crystal	space group	system	functional	remark	result	lab value
Zn₂Mg₃O₅	R3̄m	under an applied pressure of 8 GPa	PBE+U	-	directionally averaged hole effective mass (harmonic mean) 1.311 m₀	-
MoHfO₅	C2	-	GGA-PBEsol	doubtful	directionally averaged hole effective mass (harmonic mean) 2.771 m₀	-
ZrHfGe₂O₈	I4̄	(001) biaxial strain, ε = -1%	GGA-PBE	doubtful	directionally averaged hole effective mass (harmonic mean) 1.481 m₀	-
2H delafossite AlCuO₂	-	-	GGA-PBE	doubtful	directionally averaged hole effective mass (harmonic mean) 5.211 m₀	AlCuO2 (delafossite 3R, R-3m): hole mass = 0.9 m_e (single crystal, in the basal plane, 300 K, ARPES)
Au₈O₃S	P4̄2m	ε_biax = +1.6% in the (001) plane, all other strains zero	GGA-PBEsol	-	directionally averaged hole effective mass (harmonic mean) 0.293 m₀; strain energy 5.958 meV atom⁻¹; half-trace of the in-plane stress tensor (compression negative) 3.166 GPa	-
Sn₂Si₃C₅	P3m1	-	optB88-vdW	-	directionally averaged hole effective mass (harmonic mean) 0.547 m₀	-
PbCs₂Se₃	C2/m	-	DFT-LDA	doubtful	directionally averaged hole effective mass (harmonic mean) 0.419 m₀	-
Sn₅Ge₃O₈	P4mm	P4mm-ordered, unlike-pair fraction 50%	vdW-DF-cx	-	directionally averaged hole effective mass (harmonic mean) 2.575 m₀	-
GeSiO₄	P321	(0001) biaxial strain, ε = +2%	r²SCAN	doubtful	directionally averaged hole effective mass (harmonic mean) 2.240 m₀	-
Cs3Cl2Br	Immm	-2.4% uniaxial strain along [100]	GGA-PBE	doubtful	directionally averaged hole effective mass (harmonic mean) 1.962 m₀	-
CdNa₂F₂Cl₂	P4/mmm	-	r2SCAN+D3(BJ)	-	directionally averaged hole effective mass (harmonic mean) 1.145 m₀	-
Ga4Al4P7As	P3m1	-0.5% uniaxial strain along [0001]	GLLB-SC	-	directionally averaged hole effective mass (harmonic mean) 0.316 m₀	-
Al₇GaP₈	Pm	uniaxially strained by +2% along [010]	r²SCAN	-	directionally averaged hole effective mass (harmonic mean) 0.445 m₀; strain energy 3.438 meV atom⁻¹; uniaxial stress (tension positive) 2.663 GPa	-
Al₂NP	P6̄m2	-	PBE+D3(BJ)	doubtful	directionally averaged hole effective mass (harmonic mean) 1.208 m₀	-
LiNaS₂	P3m1	-	GGA-PBEsol	doubtful: the differences between the cells may be largely numerical noise or rounding	directionally averaged hole effective mass (harmonic mean) 1.291 m₀	-
ZrSi₂O₆	C222	uniaxially strained by -1% along [100]	optB88-vdW	doubtful	directionally averaged hole effective mass (harmonic mean) 1.944 m₀	-
Zn₃Mg₃SSe₅	Cm	-	r²SCAN	-	directionally averaged hole effective mass (harmonic mean) 0.420 m₀	-
FeScO₃	R3̄	-	GGA-PBEsol	doubtful	directionally averaged hole effective mass (harmonic mean) 6.206 m₀	-
pyrochlore Hf₂Lu₂O₇	-	-	r²SCAN	doubtful	directionally averaged hole effective mass (harmonic mean) 0.783 m₀	-
Hf₂GeSiO₈	P3m1	-	GGA-PBEsol	-	directionally averaged hole effective mass (harmonic mean) 1.408 m₀	-
GaInSe₂	R3m	-	PBE+D3(BJ)	-	directionally averaged hole effective mass (harmonic mean) 0.118 m₀; modulus of rigidity (Hill average) 16.96 GPa; polycrystalline Young's modulus (Hill) 42.57 GPa; stiffness matrix element C11 75.92 GPa; stiffness matrix element C12 21.80 GPa	-
MoW₃S₈	P6̄m2	under an applied pressure of 6 GPa	GFN1-xTB (tight binding)	-	directionally averaged hole effective mass (harmonic mean) 0.536 m₀	-
GaAlN₂	P3m1	-	GGA-PBE	-	directionally averaged hole effective mass (harmonic mean) 0.653 m₀	-
Bi₂Te₂Se	R3m	uniaxially strained by -1.6% along [11̄00]	PBE+D3(BJ)	-	directionally averaged hole effective mass (harmonic mean) 0.099 m₀; strain energy 1.305 meV atom⁻¹; uniaxial stress (tension positive) -0.814 GPa	-